## Nb3CrMo4 [P4/mmm, tetragonal]
hybrid DFT (HSE06) results
calculated electronic band gap: 0.0 eV

## Mg3BN3 [P4/mmm, tetragonal], +2.4% shear strain between [110] and [001]
DFT (PBEsol) results
energy relative to the unstrained structure: 0.409 meV atom⁻¹
σ_shear: 0.519 GPa

## Rb2TeBr4I2 [I4/m, tetragonal]
SOGGA11 results
ΔE_f: -0.9 eV/atom

## AlZr3 [Pmm2, orthorhombic]
EAM (force field) results
V/N: 22 A^3/atom
experiment: AlZr3 (Pm-3m): volume 21.18 Å³/atom (diffraction)

## NbZr2TiN2 [Amm2, orthorhombic]
DFT (PBEsol) results
ΔE_f: -1.3 eV/atom

## RuCu8 [I4/mmm, tetragonal]
DFT (r2SCAN) results
near-Fermi-level density of states (DOS, window half-width ≈ 0.2 eV): 0.639 states/eV per atom

## 1T-ZrSe2
GFN1-xTB (tight binding) results
remark: doubtful: it relaxed to a cell whose proportions differ from the given one's by over 8%
V/N: 24 A^3/atom

## BaCaAg2Te2F2 [P4mm, tetragonal]
DFT (r2SCAN) results
hole effective mass (harmonic mean over directions): 0.512 mₑ

## BeMg3SeTeS2 [Cm, monoclinic], -1.6% uniaxial strain along [010]
DFT (r2SCAN) results
length of lattice vector a: 14.83 Å
unit cell dimension b: 4.020 Å
c: 7.087 Å
crystallographic density D_x: 3.110 g/cm^3
⟨d_NN⟩: 2.343 Å
smallest first-neighbour distance of tellurium: 2.470 Å

## Gd3KNa2S6 [C2/m]
v2-sregTM results
maximum spin magnetic moment on a single atom: 6.793 μB

## Hg4BeSe2Te3 [Imm2, orthorhombic]
DFT (PBEsol) results
V/N: 29 A^3/atom

## PbSi7 [Cm, monoclinic]
DFT (PBEsol) results
V/N: 22 A^3/atom